DFT results

- CoTiGe [No. 189], pressure: 10 GPa: PBEsol+DMFT theoretical band gap 0.00 eV
- 27H-silicon carbide: DD-RSH-CAM theoretical band gap 3.05 eV; vs expt.: SiC (phase not stated): band gap = 3.26 eV
- C3H12InN [No. 160]: MS-PBEl theoretical band gap 5.40 eV
- Na2HgSiSSe3 [Cm]: LDA theoretical band gap 0.41 eV
- ScCuOTe [No. 129]: r2SCAN theoretical band gap 0.78 eV
- C18H16N2O4 [No. 2], pressure: 4.5 GPa: EV93 theoretical band gap 2.37 eV
- CaIrO3 (calcium iridate) [No. 182], +0.5% isotropic strain within the (0001) plane: HISS theoretical band gap 0.00 eV; vs expt.: unstrained CaIrO3 (post-perovskite, Cmcm): band gap = 0.34 eV (resistivity)
- CsCoS2 [R3m], on the lattice of CsIrS2: HSE06 theoretical band gap 1.79 eV